DFT results

Compound; Symmetry; System; Functional; Result; experimental value
tetrataenite (NiFe); -; started as Cmmm; DFT-LDA; mean atomic volume 10.5 Å³/atom; volume 11.49 Å³/atom (diffraction)
LaCuOSe; P4/nmm; -1.5% biaxial strain in the (110) plane, other dimensions held; GGA-PBEsol; "mean nearest-neighbour distance 2.405 Å; distance from selenium to the closest atom in its first coordination shell 2.466 Å; longest Se–X distance (X = first-shell neighbor) 2.466 Å"; -